## Fe₄Ni (C2/m)
PET-OMat-S (machine-learned potential) results
ΔEf: 0.06 eV atom⁻¹

## rock-salt hafnium monocarbide
AM05 results
electronic density of states near the Fermi level (within about 0.2 eV): 0.144 states/eV per atom
modulus of rigidity (Hill average): 194.5 GPa
Hill-averaged Young's modulus: 465.3 GPa
second-order elastic constant C11: 553.5 GPa
second-order elastic constant C12: 106.3 GPa
second-order elastic constant C44: 177.2 GPa
lab value: shear modulus 193 GPa (B1 NaCl), Young's modulus 424 GPa (rock salt), C11 500 GPa (B1 NaCl, 298 K), C12 114 GPa (B1 NaCl, 298 K), C44 180 GPa

## monoclinic lithium metaborate, [001] axis strained uniaxially by -0.75%
revPBE+D3 results
remark: doubtful
mh* (harmonic average over directions): 2.314 mₑ

## ordered Ge₀.₇₅Si₀.₂₅ (R3m), -2% equibiaxial strain in (101̄0)
PBE results
c: 19.32 Å
theoretical density: 4.578 g/cc
average nearest-neighbor distance ⟨dNN⟩: 2.416 Å
smallest first-neighbour distance of germanium: 2.397 Å
longest Ge bond length in the first coordination shell: 2.465 Å
out-of-plane strain normal to (101̄0): 0.959 %